Compound	Symmetry	Method	Remark	Result	observed
Ni$_3$Ga$_2$Al	P$\bar{3}$m1	r²SCAN	-	quadrupole coupling size (Al) 0.620 MHz; highest NQR line (Al) 0.186 MHz	-
zinc(II) acetate dihydrate (C$_4$H$_{10}$O$_6$Zn)	C2/c	r2SCAN+rVV10	-	volume 9 Å³/atom	volume 9.60 Å³/atom (110 K, diffraction)
Ag$_2$PbPuBr$_8$	P$\bar{1}$	HSE	-	calculated least direct gap 0.95 eV	-
Fr$_2$Na$_3$I$_5$	C2/m	r2SCAN+rVV10	-	volume 43 Å³/atom	-
Zr$_2$Se$_3$	P$\bar{3}$1c	r²SCAN	-	elastic constant (C11) 119 GPa; elastic constant (C12) 32.9 GPa; elastic constant (C13) 49.1 GPa; elastic constant (C33) 115 GPa; elastic constant (C44) 53.8 GPa; elastic constant (C15) 3.5 GPa	-
Pt$_5$Sn	R32	r²SCAN	-	calculated band gap with spin-orbit coupling 0.00 eV	-
SrPd$_2$Ga$_3$	P6/mmm	r²SCAN	-	states at the Fermi level 0.49 per eV per atom	-
C$_5$H$_2$Cl$_3$N	P2$_1$/c	r²SCAN	-	r2SCAN gap without the coupling 3.51 eV	-
Ba$_2$NpSnS$_6$	P2$_1$/c	r2SCAN+rVV10	-	site moments (Np) 2.89 μB	-
Mg$_2$Pd$_3$In$_2$	R$\bar{3}$m	r²SCAN	-	states at the Fermi level 0.31 per eV per atom	-
RbLiNpSe3	P21/m	r2SCAN+rVV10	-	calculated band gap 1.1 eV	-
AgBi$_2$NpO$_8$	P$\bar{1}$	r²SCAN	-	calculated band gap 0.4 eV	-
In$_3$SnBi	P2$_1$/m	r2SCAN+rVV10	-	bulk modulus 49 GPa	-
ordered Rb$_{0.5}$K$_{0.5}$FeCl$_4$	C2/m	r2SCAN+U+rVV10	-	largest spin moment within a sphere 3.91 μB	-
Dy3 Na4 Se8 Tm1	R-3m, no. 166	HSE	4f levels left out	calculated band gap 2.6 eV	-
Ba$_2$MnS$_3$F$_2$	Pnma	r2SCAN shifted to the HSE06 gap	-	refractive index at long wavelengths 2.46; electronic permittivity 6.06; refractive index at 589 nm 1.85; birefringence at long wavelengths 0.277; birefringence at 589 nm 1.787; onset of direct absorption at 1 per μm 1.37 eV	-
IrCuSn4	I41/amd	r²SCAN	-	electrons per atom (filled shells, Ir 5d) 8.2; band centre from the Fermi level (filled shells, Ir 5d) -3.01 eV; electrons per atom (filled shells, Cu 3d) 9.7; band centre from the Fermi level (filled shells, Cu 3d) -3.80 eV; electrons per atom (filled shells, Sn 5s) 1.5; band centre from the Fermi level (filled shells, Sn 5s) -7.64 eV	-
SrAs	Pbca	r2SCAN+rVV10	-	volume 30 Å³/atom	-
ScGeSi	Cmcm	r²SCAN	-	colour CIELAB (L*) 78; colour CIELAB (a*) 3; colour CIELAB (b*) 0.00; colour CIELAB (C*) 3	-
CsCeCrO$_4$	Imma	r2SCAN+U	-	volume 16 Å³/atom	-
Ti$_2$Al$_3$	P4/m	r²SCAN	-	interband ε2 (3 eV) 13; interband ε2 (5 eV) 11	-
SnSb$_2$Te$_4$	R$\bar{3}$m	r2SCAN+rVV10	-	electron mass (in the ab plane) 0.12 m_e; electron mass (along c) 0.47 m_e	-
SrCu$_2$OSe	Cmcm	r²SCAN	-	electrons per atom (filled shells, Cu 3d) 9.8; band centre from the Fermi level (filled shells, Cu 3d) -2.66 eV; electrons per atom (filled shells, O 2p) 5.3; band centre from the Fermi level (filled shells, O 2p) -4.20 eV; electrons per atom (filled shells, Se 4p) 5.0; band centre from the Fermi level (filled shells, Se 4p) -4.87 eV	-
Tl2(OH)Br	P21/m	r2SCAN+rVV10	-	hole mass (at 4° from the normal to the ab plane) 0.57 m_e; hole mass (at 4° from a) 0.74 m_e; hole mass (along b) 1.1 m_e	-
B5 Na3 O10 Zn1	P21/c, no. 14	r²SCAN	-	distance to the next valence band 0.00 eV	-
Ce$_3$PuO$_7$	Cmcm	r2SCAN+U	-	states at the Fermi level 1.08 per eV per atom	-
C$_{15}$H$_{14}$O$_3$	Pc	r2SCAN+rVV10	-	bulk over shear modulus 2.38; longitudinal sound speed 4.01 km/s; transverse sound speed 2.08 km/s; mean sound speed 2.33 km/s; Debye temperature 336 K; minimum lattice thermal conductivity 1.1 W/(m K)	-
ScCo6Ge6	Imm2	r²SCAN	-	electrons per atom (filled shells, Ge 4p) 2.9; band centre from the Fermi level (filled shells, Ge 4p) -4.30 eV	-
ScRuSbO$_6$	P4$_2$nm	r²SCAN	-	calculated least direct gap 0.95 eV; calculated band gap with spin-orbit coupling 0.93 eV	-
La$_3$BiO$_7$	Cmcm	r2SCAN shifted to the HSE06 gap	-	onset of direct absorption at 1 per μm 3.27 eV; calculated onset above band gap 0.54 eV; onset of direct absorption at 10 per μm 3.64 eV; direct absorption at 589 nm 0.00 per μm; efficiency of an ideal solar cell 0.5 μm thick by direct absorption 2.3 %	-
NbPd15Sn4	P4/mmm	r²SCAN	-	plasma frequency 1.90 eV; rms Fermi velocity 3.94 ×10⁵ m/s; resistivity times mean free path 56.2 ×10⁻¹⁶ Ω m²; lowest plasma frequency 1.23 eV; highest plasma frequency 2.16 eV; resistivity times mean free path along best axis 43.1 ×10⁻¹⁶ Ω m²	-
KCu$_2$H$_3$P$_2$O$_8$F$_2$	C2/m	r2SCAN+U	-	net magnetic moment 0.0 μB/atom	-